DFT results

compound, symmetry, method, volume per atom [A^3/atom], experiment
tetragonal AgCl₂Cs, -, HSE06, 32.7, AgCl2Cs (Cmcm): volume 29.84 Å³/atom (diffraction)
BaCl2·2H2O, P4/nmm, r2SCAN, 14.5, BaH4Cl2O2 (P21/c): volume 14.52 Å³/atom (diffraction)
Sr3TaO4(PO4), R3m, r2SCAN+rVV10, 14.1, -
orthorhombic CuLi₄O₄Zn, #25, r2SCAN, 9.4, -
Ruddlesden-Popper O₄Sr₂Ti, #139, r2SCAN+rVV10, 13.5, volume 13.58 Å³/atom (diffraction)
CuMnF5, P-1, r2SCAN+U, 12.7, -
tetragonal As₂BaK₂, #136, r2SCAN+rVV10, 33.5, -
tetragonal CsF₅H₄, #82, r2SCAN, 13.2, -
MgCoO(AsO4), C2/c, r2SCAN+U, 11.6, -
orthorhombic CdCsSbSe₃, #40, r2SCAN, 34.0, -
monoclinic P₂Se₆SnSr, #4, r2SCAN, 27.2, -
orthorhombic AgRb₂Se₄Ta, #70, r2SCAN+rVV10, 31.7, -
trigonal Cr₂Te₃, #163, PBE, 25.3, volume 24.27 Å³/atom (diffraction)
rhombohedral S₃Tm₂, #167, r2SCAN, 24.1, volume 24.11 Å³/atom (diffraction)
cubic Na₃TaTe₄, #215, r2SCAN, 54.1, -
tetragonal CrO₆ReSr₂, #87, r2SCAN+rVV10, 11.8, -